First-principles data

Ta<sub>3</sub>Zr<sub>2</sub>Fe<sub>2</sub> intermetallic (C2/m) was studied in r2SCAN meta-GGA, where its mean atomic volume equals 17.4 Å3/atom.

K<sub>6</sub>OSe<sub>2</sub> (P-3m1) was studied in LAK, where its mean atomic volume equals 28.6 Å3/atom.

Within HSE06 hybrid DFT, hexagonal LiO (P63/mmc) (-4.5% biaxial strain in the (10-10) plane) is found to have a mean atomic volume of 7.5 Å3/atom. As measured, unstrained LiO (P63/mmc) has a volume of 8.47 Å³/atom (diffraction).

Within DFT-LDA, IrSn2 (Fm-3m) (+0.75% biaxial strain in the (110) plane) is found to have a mean atomic volume of 21.2 Å3/atom. As measured, unstrained IrSn2 (Fm-3m) has a volume of 21.22 Å³/atom (diffraction).

TaTiCo6 (Pmm2) was studied in EAM (force field), where its mean atomic volume equals 12.4 Å3/atom.

C<sub>10</sub>H<sub>2</sub>F<sub>2</sub>O<sub>2</sub>S<sub>2</sub> (C2/c) was studied in rVV10, where its mean atomic volume equals 12.8 Å3/atom.

Within r2SCAN meta-GGA, barium copper bismuth arsenide (Ba<sub>2</sub>Cu<sub>2</sub>BiAs) (P-6m2) (at 1 GPa) is found to have a mean atomic volume of 27.4 Å3/atom.

Sb<sub>4</sub>Te<sub>4</sub>Se<sub>3</sub>S (P1) (-3% uniaxial strain along [010]) was studied in r2SCAN meta-GGA, where its mean atomic volume equals 30.9 Å3/atom.

Ag<sub>2</sub>CuAsO<sub>4</sub> (P1) was studied in GGA-PBEsol, where its mean atomic volume equals 13.2 Å3/atom.

niobium cobalt nickel silicide (NbCo<sub>2</sub>NiSi<sub>5</sub>) (P3m1) was studied in GFN1-xTB (tight binding), where its mean atomic volume equals 14.6 Å3/atom.

AlB2-type TiB2 (P6/mmm) was studied in PET-OMAD-S (machine-learned potential), where its mean atomic volume equals 8.4 Å3/atom. Measurements on it find a volume of 8.55 Å³/atom (diffraction).

Within DFT-LDA, CuHgInTe3 (Cm) is found to have a mean atomic volume of 30.7 Å3/atom.

Within DFT-LDA, D022 niobium trialuminide is found to have a mean atomic volume of 15.4 Å3/atom.

Ca2TiRh3 (R-3m) (+1.2% biaxial strain in the (11-20) plane) was studied in PET-MAD-S 1.6 (machine-learned potential), where its mean atomic volume equals 18.5 Å3/atom.

Within r2SCAN meta-GGA, NaGaPH (P6<sub>3</sub>mc) is found to have a mean atomic volume of 17.0 Å3/atom.

Co<sub>4</sub>PtPd<sub>2</sub>Ni<sub>3</sub> intermetallic (P4mm) (at 20 GPa) was studied in EAM (force field), where its mean atomic volume equals 11.2 Å3/atom.

Within optB88-vdW, strontium tin lead oxide (Sr<sub>2</sub>SnPbO<sub>6</sub>) (C2/m) is found to have a mean atomic volume of 14.8 Å3/atom.

LiSr2AgO4 (P4/mmm) was studied in vdW-DF-C09, where its mean atomic volume equals 13.8 Å3/atom.

uranium manganese germanide (UMn<sub>2</sub>Ge<sub>2</sub>) (I4/mmm) was studied in r2SCAN meta-GGA (remark: doubtful), where its mean atomic volume equals 18.5 Å3/atom. As measured, it has a volume of 17.12 Å³/atom (diffraction).

C22H24Se4 (P-1) was studied in r2SCAN+rVV10, where its mean atomic volume equals 10.3 Å3/atom.

Within r2SCAN+rVV10, Sc<sub>2</sub>Si<sub>4</sub>O<sub>11</sub> (P-1) (at 3 GPa) is found to have a mean atomic volume of 13.6 Å3/atom.

scandium platinum antimonide (ScPt<sub>5</sub>Sb) (P4/mmm) (+3.6% uniaxial strain along [100]) was studied in r2SCAN meta-GGA, where its mean atomic volume equals 17.5 Å3/atom.

L12 HfIr<sub>3</sub> (at 2 GPa) was studied in r2SCAN meta-GGA, where its mean atomic volume equals 15.2 Å3/atom. Experiment gives HfIr3 (Pm-3m) at ambient pressure a volume of 15.13 Å³/atom (diffraction).

Within SevenNet-l3i5 (machine-learned potential), Ca<sub>2</sub>ZnSn<sub>2</sub> intermetallic (C2/m) is found to have a mean atomic volume of 26.9 Å3/atom.